compound  symmetry  system  theory  remark  result  experiment
YNi  P63/mmc  -  DFT-r2SCAN  -  density of states within about 0.2 eV of the Fermi level 0.537 states/eV per atom  -
Mg2PbZnTe4  Pm  -  DFT-HSE06  -  formation energy -0.7 eV per atom  -
SnAlAgSc  Pmmm  -  DFT-HSE06  -  volume 20 Å³ per atom  -
AlFe$_{6}$Ge  P4/mmm  -  DFT (LDA)  -  net magnetic moment 1.7 μB per atom  -
Co$_{3}$Mo  P4/mmm  -  DFT (LDA)  doubtful: it includes the strain energy of another functional's geometry  formation energy 0.0 eV per atom  Co3Mo (P63/mmc): formation enthalpy = -21.2 kJ/mol (298 K, solid-electrolyte emf data)
AlNi$_{6}$Mn  P4/mmm  using the MnNi$_{6}$In cell parameters  DFT-PBEsol  -  computed band gap 0.0 eV  -
EuCo₄P₃  P4/mmm  -1% biaxial strain parallel to (001)  SevenNet-l3i5 (machine-learned potential)  -  volume 14 Å³ per atom  -
Sc$_{6}$P$_{2}$SbAs$_{3}$  Cm  -  PET-OMat-S (machine-learned potential)  -  shear modulus (Hill average) 47.03 GPa; Young's modulus (Hill average) 118.7 GPa; Poisson's ratio (Hill average) 0.262; longitudinal speed of sound in a polycrystal 5.679 km/s; transverse speed of sound in a polycrystal 3.226 km/s; elastic Debye temperature 388.5 K  -
Ru2Pt3Ag3  Pmm2  -  DFT-PBEsol  -  volume 15 Å³ per atom  -
HfZrI4Cl2  C2  -  rev-vdW-DF2  doubtful  density of states within about 0.2 eV of the Fermi level 0.516 states/eV per atom  -
AlSbSSe$_{3}$  P1  -  DFT-r2SCAN  -  formation energy -0.5 eV per atom  -
Cu5Pt7  P3m1  on the lattice of Cu5Co7  BLYP  -  computed band gap 0.0 eV  -
cadmium pyrotantalate  C2/m  -  MACE-MPA-0 (machine-learned potential)  -  formation energy -2.4 eV per atom  -
Zr4NiPt3Ge4  Pm  -  DFT (LDA)  doubtful: the average over energy may be far from the value at the Fermi level itself, and can even change the other way  density of states within about 0.4 eV of the Fermi level 0.349 states/eV per atom  -
A7 phosphorus  R-3m  [1-100] axis strained uniaxially by -0.5%  DFT (LDA)  -  density of states within about 0.2 eV of the Fermi level 0.188 states/eV per atom; mean Fermi velocity 6.334 10⁵ m/s  -
C$_{2}$H$_{8}$ClNOGe  P-1  pressurized to 4.5 GPa  DFT (LDA)  -  hole mass (harmonic mean over directions) 1.964 m_e  -
chalcopyrite silver aluminum diselenide  I-42d  +1% biaxial (001) strain at constant perpendicular cell length  DFT-r2SCAN  -  energy relative to the unstrained cell 1.888 meV/atom; mean in-plane stress, positive in tension 1.239 GPa  -
FeCl$_{2}$F$_{6}$  R-3  pressurized to 4.5 GPa  SCAN+rVV10  -  computed band gap 0.0 eV  -
Ta$_{2}$Sn$_{2}$SSe$_{7}$  P3m1  (0001) plane strained biaxially by -0.8%  HSE06+D3(BJ)  -  density of states within about 0.4 eV of the Fermi level 0.257 states/eV per atom  -
CdZnSe$_{4}$  P2$_{1}$/c  shear strain of +2.25% between the [001] and [010] directions  DFT-r2SCAN  -  hole mass (harmonic mean over directions) 0.405 m_e; energy relative to the unstrained cell 1.124 meV/atom; shear stress 0.705 GPa  -
C$_{2}$H$_{8}$Cl$_{2}$N$_{4}$O$_{2}$Zn  P-1  -  HSE06+D3  -  computed band gap 6.4 eV  -
TiHfGe$_{2}$O$_{8}$  Imm2  +1.5% biaxial (001) strain at constant perpendicular cell length  DFT-r2SCAN  -  mean in-plane stress, positive in tension 6.711 GPa  -
LiF$_{2}$H  R-3m  (11-20) plane strained biaxially by +4.5%  DFT (LDA)  -  computed smallest direct gap 7.810 eV  -
PtNi$_{3}$Co$_{4}$  P2/m  -  vdW-DF2  doubtful: it includes the strain energy of another functional's geometry  formation energy 0.1 eV per atom  -